First-principles data

trigonal BiPo2O5F (space group #156), (0001) slab / r2SCAN (remark: perhaps lowered by a distortion) / surface energy: 0.33 J/m2
orthorhombic ZnNiZrO5 (space group #19) / r2SCAN+U / density: 5.84 g/cm³ / energy above competing phases: 87 meV/atom
BaMg3O4 (space group P21/m) / r2SCAN / net magnetic moment: 0.00 μB/atom
tetragonal IrVO4 (space group #109) / r2SCAN / computed least direct gap: 0.23 eV / computed band gap with spin-orbit coupling: 0.11 eV
monoclinic Ti5Nb2Mn9Zn2 (space group #5) / r2SCAN / volume: 15.1 Å³/atom
CuGaMoO5 (space group P21/c) / r2SCAN / density: 5.49 g/cm³ / energy above competing phases: 69 meV/atom / cohesive energy: 5.05 eV/atom
trigonal AlSbSiO6 (space group #149) / r2SCAN+rVV10 / volume: 9.3 Å³/atom
VPdGe (space group I-4m2), double counting: fixed, bands: r2scan, kelvin: 600 / r2SCAN+DMFT at 600 K with a fixed double counting / magnetic ions' share of the states at the poorer edge of the gap by DMFT, taken as 0 if there is no gap or a wide band sets it: 0.00 %
trigonal Rh2Sn6Ge (space group #164) / r2SCAN / volume: 24.4 Å³/atom
trigonal NiZnP2 (space group #164) / HSE06 / bulk modulus in HSE06: 118 GPa / shear modulus in HSE06: 36 GPa / Young's modulus in HSE06: 99 GPa
orthorhombic BaAu (space group #63) / the learned potential PET-MAD, at its own relaxed structure and not DFT's / volume in a learned potential, at its own relaxed structure: 33.26 Å³ per atom / formation energy in a learned potential, at its own relaxed structures: -0.831 eV per atom / energy above rivals in a learned potential, at its own relaxed structures: -31 meV per atom; vs lab value: BaAu (Pnma): volume = 32.83 Å³/atom (diffraction)
Mn2AlC (space group R-3m) / r2SCAN / lowest optical vibration at Γ: 166 cm⁻¹ / highest vibration at Γ, without the longitudinal shift: 629 cm⁻¹